DFT results

DFT-r2SCAN gives Fe3Ge [Pm-3n, no. 223] a DOS near EF (about ±0.2 eV) of 0.379 states/eV per atom, a DOS spin polarization near EF of -29.78 % and a largest single-site spin moment (m_max) of 2.750 μ_B. As measured, Fe3Ge (Pm-3m) has an ordered moment of 2.2 μB (for Fe, by magnetisation measurements).
PET-OMAD-S (machine-learned potential) predicts that InMo6Si [P4/mmm, no. 123] has a ΔHf of 0.15 eV atom⁻¹.
MGGAC gives Sc3S2 [R-3m, no. 166] a DOS near EF (about ±0.2 eV) of 0.742 states/eV per atom.
DFT-PBEsol gives MgErCu2 [Fm-3m] (remark: not the ground state) a density of 7.495 g/cm³, a mean nearest-neighbour (NN) spacing of 2.841 Å, a cell parameter a of 6.561 Å and an average of the 8 shortest interatomic distances from the Er site of 2.841 Å.
DFT-PBEsol predicts that Ni2Fe3Mn2 [I4mm, no. 107] (biaxially strained by -3% in the (110) plane) (remark: doubtful: the average over energy may be far from the value at the Fermi level itself, and can even change the other way) has a DOS near EF (about ±0.2 eV) of 1.136 states/eV per atom.
PBEsol+SOC gives Ir2UGe2 [I4/mmm, no. 139] (remark: not the ground state; doubtful) a DOS near EF (about ±0.2 eV) of 1.361 states/eV per atom, a largest single-site spin moment (m_max) of 1.413 μ_B and a maximum on-site orbital magnetic moment (absolute value) of 2.398 μ_B.
PET-MAD-S 1.6+D3(BJ) (machine-learned potential) predicts that Ge3Si3N8 [R3, no. 146] has a G_VRH of 133.4 GPa, a VRH Young's modulus of 339.2 GPa, a C11 of 463.1 GPa, a C12 of 156.1 GPa, a C13 of 118.8 GPa and a C33 of 510.1 GPa.
DFT-r2SCAN predicts that AgZn2S4 [Fd-3m, no. 227] has a density of 4.522 g/cm³, a mean nearest-neighbour (NN) spacing of 2.421 Å, a cell parameter a of 10.25 Å and an average of the 6 shortest interatomic distances from the Zn site of 2.461 Å.
MACE-MPA-0 (machine-learned potential) gives Ga3Fe4Si [Im-3m, no. 229] a G_VRH of 75.41 GPa, a VRH Young's modulus of 195.8 GPa, a C11 of 221.3 GPa, a C12 of 132.2 GPa, a C44 of 107.3 GPa and a Poisson's ratio (Voigt–Reuss–Hill average) of 0.298.
DFT-PBEsol predicts that SnCrSrBaO6 [F-43m, no. 216] (biaxially strained by -3% in the (001) plane) has a DOS near EF (about ±0.2 eV) of 0.458 states/eV per atom, a DOS spin polarization near EF of 100 %, a largest single-site spin moment (m_max) of 1.866 μ_B, a strain energy Es of 26.75 meV/atom and an average of the two in-plane principal stresses (tension taken as positive) of -11.94 GPa.
HSE06+D3(BJ) gives NbWS4 [P-6m2, no. 187] (remark: doubtful: it includes the strain energy of another functional's geometry) a ΔHf of -1.08 eV atom⁻¹.
DFT-r2SCAN predicts that CdTlSbBr6 [P312, no. 149] has a C13 of 12.56 GPa, a C33 of 15.11 GPa, a C44 of 6.83 GPa, a Poisson's ratio (Voigt–Reuss–Hill average) of 0.350, a polycrystalline longitudinal sound velocity of 2.248 km s⁻¹ and a shear sound speed (polycrystalline) of 1.080 km s⁻¹.
vdW-DF3-opt1 predicts that WZrS4 [P2/m, no. 10] has a volume of 19.2 Å^3/atom.
DFT (LDA) gives C4N5S3 [P-1, no. 2] a DOS near EF (about ±0.4 eV) of 0.170 states/eV per atom.
DFT-r2SCAN gives Fe2Nb [Fd-3m, no. 227] a ΔHf of -0.02 eV atom⁻¹. Experiment gives Fe2Nb (P63/mmc) a formation enthalpy of -14.7 kcal/mol (298 K).
DFT-r2SCAN predicts that La4AsPTe2 [Pmm2, no. 25] (-3% (001) biaxial strain, out-of-plane dimension fixed) has a DOS near EF (about ±0.2 eV) of 0.322 states/eV per atom, a strain energy Es of 28.66 meV/atom and an average of the two in-plane principal stresses (tension taken as positive) of -5.233 GPa.
PET-OMat-S (machine-learned potential) predicts that PdTiSi2 [Pmmm, no. 47] (remark: without LO-TO splitting) has a top zone-centre optical mode of 349 cm-1.
HSE06+D3(BJ) gives Sr3As2O4Te2 [R-3m, no. 166] a calculated Eg of 2.18 eV.
DFT-r2SCAN gives V5RhGa2 [P-4m2] (remark: doubtful: two programs disagree under PBEsol) an imaginary part of the refractive index at 589 nm of 3.953 and an imaginary part of the refractive index at 193 nm of 2.230.
DFT-PBEsol gives LiLuNiPb [F-43m] (+1.5% biaxial strain in the (001) plane, other dimensions held) (remark: doubtful: the gap is so narrow that the bands may be inverted) a me* of 0.66 m_0.
PET-OMat-S (machine-learned potential) gives Hg6S5Se [P31m] a lowest zone-center optical phonon frequency (negative if imaginary) of 25.07 cm-1.
DFT-PBEsol gives AlRhCo [P3m1, no. 156] a magnetization M of 0.58 μ_B/atom.
DFT-PBEsol predicts that KLiTlP [R3m] has a volume of 26.0 Å^3/atom.
DFT-PBEsol predicts that CsS3Cl [R3m, no. 160] has a lowest zone-center optical phonon frequency (negative if imaginary) of -105.6 cm-1, an orientationally averaged electronic relative permittivity εr,∞ of 3.577 and a polarization-averaged long-wavelength refractive index of 1.891.
MACE-MPA-0 (machine-learned potential) predicts that Co6RhRu3 [P3m1, no. 156] (remark: without LO-TO splitting) has a top zone-centre optical mode of 256 cm-1.
PBEsol+D3(BJ) gives GaIn5P4Sb2 [Pmm2, no. 25] (+1.6% (010) biaxial strain, out-of-plane dimension fixed) a calculated Eg of 0.00 eV.
DFT-PBEsol predicts that Heusler GaMnCo2 (-2.4% strain applied along the [110] axis) has a DOS near EF (about ±0.2 eV) of 0.549 states/eV per atom, a mean Fermi speed of 1.880 10⁵ m/s, a DOS spin polarization near EF of 76.09 %, a largest single-site spin moment (m_max) of 2.643 μ_B, an E_MCA (positive: easy axis, negative: easy plane) of -0.013 meV/atom and a magnetocrystalline anisotropy energy density (positive for an easy axis) of -0.185 MJ/m³. Experimentally, unstrained GaMnCo2 (L21, Fm-3m) has an ordered moment of 3 μB (for Mn).
DFT (LDA) predicts that IrTi3 [Immm, no. 71] has a DOS near EF (about ±0.2 eV) of 1.092 states/eV per atom and a mean Fermi speed of 2.702 10⁵ m/s.
DFT (LDA) gives C9H4ClN3S2 [P21/c, no. 14] a hole conductivity effective mass (directional harmonic mean) of 3.579 m_0.
DFT-PBEsol gives Ti2CSb [P63/mmc, no. 194] a C33 of 254.2 GPa, a C44 of 103.5 GPa, a Poisson's ratio (Voigt–Reuss–Hill average) of 0.318, a polycrystalline longitudinal sound velocity of 5.995 km s⁻¹, a shear sound speed (polycrystalline) of 3.099 km s⁻¹ and a θD from elastic constants of 423.2 K.
r²SCAN-L predicts that La2Au3Al4Ge [P-4m2] (-3% uniaxial strain along [100], other dimensions held) has a calculated Eg of 0.00 eV.
HISS predicts that GaB2NP2 [P3m1] has a volume of 11.5 Å^3/atom.